Calculated properties

According to PBEsol+DMFT, Tl2CrF6 (P-3m1) has a largest lasting moment of a d shell in the paramagnet of 2.871 μB and a largest instantaneous moment of a d shell of 3.010 μB. At the PBEsol level, Hf2SnSiO8 (Imm2) shows an electron effective mass of 0.39 m_e. According to LDA, orthorhombic Nb3HfO8 (Pmmm, no. 47) (remark: doubtful: it includes the strain energy of another functional's geometry) has a formation energy of -3.18 eV/atom. As measured, KLiCrO4 (Pna21) has a volume of 15.01 Å³/atom (diffraction). At the PBEsol level, tetragonal KLiCrO4 (I-4, no. 82) shows a volume of 17.4 Å³/atom.